Calculated properties

[r²SCAN] ordered Nb3In0.5Ga0.5 in Pm-3: volume = 17.9 Å³ per atom
[r2SCAN+rVV10] trechmannite (AgAsS2): volume = 21.2 Å³ per atom [expt.: volume = 21.44 Å³/atom (diffraction)]
[GGA-PBEsol] C40 vanadium disilicide in P6422: volume = 12.4 Å³ per atom [expt.: volume = 12.82 Å³/atom (diffraction)]
[r²SCAN] Ta8MoGa2Ge in Cccm: volume = 16.9 Å³ per atom
[r2SCAN+rVV10] La2Bi in I4/mmm: volume = 34.0 Å³ per atom
[rev-vdW-DF2] Nb2Te3 in P63/mmc: volume = 24.6 Å³ per atom
[r2SCAN+rVV10] half-Heusler TaIrGe: volume = 17.7 Å³ per atom
[HSE] Rh2HgZnIn4 in P42/m: volume = 21.4 Å³ per atom
[r²SCAN] BaAg6Al4Ge2O12 in C2/m: volume = 12.8 Å³ per atom
[r²SCAN] Si3P4 in C2/m: volume = 24.2 Å³ per atom
[r2SCAN+rVV10] Bi2O2(TeO3) in Aem2: volume = 16.3 Å³ per atom [expt.: volume = 16.48 Å³/atom (diffraction)]
[r²SCAN] ordered Ba0.5Ca0.5Hg2 in P6/mmm: volume = 28.9 Å³ per atom
[HSE06+D3] Tl2S (thallous sulfide) in P-3m1: volume = 29.0 Å³ per atom [expt.: volume = 28.71 Å³/atom (diffraction)]
[HSE] LiCuBeSiS4 in I-4: volume = 17.2 Å³ per atom
[r²SCAN] Ba2Mg3PbSb3 in P-3m1: volume = 33.5 Å³ per atom
[r2SCAN+rVV10] Cu3HfTe3I in R3m: volume = 27.0 Å³ per atom
[PBE0] Mg2Ti3O8 in P-1, no spin: volume = 10.7 Å³ per atom
[r2SCAN+U] Ni3GeO5 in P-31m: volume = 12.6 Å³ per atom
[r2SCAN+U] SmBiV2W2O12 in P21: volume = 12.2 Å³ per atom
[r2SCAN+U] Ni4VO4(PO4)F2 in P21/c: volume = 11.1 Å³ per atom
[r2SCAN+rVV10] Na2TaN2 in R-3m: volume = 15.0 Å³ per atom
[r²SCAN] Nb4V2B6C3 in C2/m: volume = 9.6 Å³ per atom
[r2SCAN+U] PtTiO4 in I41md: volume = 10.7 Å³ per atom
[r²SCAN] Ag6MoSiO8 in I41/amd: volume = 14.2 Å³ per atom